At the r2SCAN+rVV10 level, C12H4I4Se2S4 [P-1] shows a volume of 17.5 Å³/atom. At the PET-OMat-S (machine-learned potential) level, chromium platinum arsenide (CrPt5As) [P4/mmm] shows a volume of 16.0 Å³/atom. According to DFT (PBEsol), intermetallic Cu3Ag3In2 [R-3m] (-3% biaxial strain in the (10-10) plane) has a volume of 15.5 Å³/atom. At the DFT (r2SCAN) level, Sr2IrO4 [P4/mmm] (-3% biaxial strain in the (100) plane) shows a volume of 15.7 Å³/atom. In the lab, unstrained Sr2IrO4 (I41/acd) shows a volume of 13.89 Å³/atom (diffraction). At the DFT (PBEsol) level, Zn3SeTe2 [C2/c] shows a volume of 21.5 Å³/atom. At the DFT (PBEsol) level, intermetallic IrCo2Ni2 [C2/m] shows a volume of 11.3 Å³/atom. At the PET-OMAD-S (machine-learned potential) level, iridium palladium germanide (IrPdGe) [P4/nmm] (+1% biaxial strain in the (100) plane) shows a volume of 15.5 Å³/atom. According to PET-MAD-S 1.6 (machine-learned potential), Ga2Al4N5As [Cm] has a volume of 12.2 Å³/atom.